DFT results

Compound  Space group  System  Method  Remark  Result  observed
TaNbP4  Cm  +2.4% uniaxial strain along [100]  PET-MAD-S 1.6 (machine-learned potential)  -  strain energy E$_s$ 7.089 meV per atom; axial stress under uniaxial loading (tensile positive) 5.759 GPa  -
Ag$_5$CuSn$_2$  #25  +3% uniaxial strain along [100]  PBE  doubtful  strain energy E$_s$ 2.915 meV per atom  -
Ti (titanium)  #229  -  SCAN  -  V/N 17.0 Å³/atom  volume = 17.68 Å³/atom (298 K, diffraction)
tetragonal barium titanate  #99  +3% biaxial strain in the (100) plane  SevenNet-0 (machine-learned potential)  without LO-TO splitting  highest phonon wavenumber at q = 0 (without LO–TO splitting) 648 cm⁻¹  unstrained BaTiO3 (P4mm): highest zone-centre phonon = 519 cm⁻¹ (polycrystal, Raman)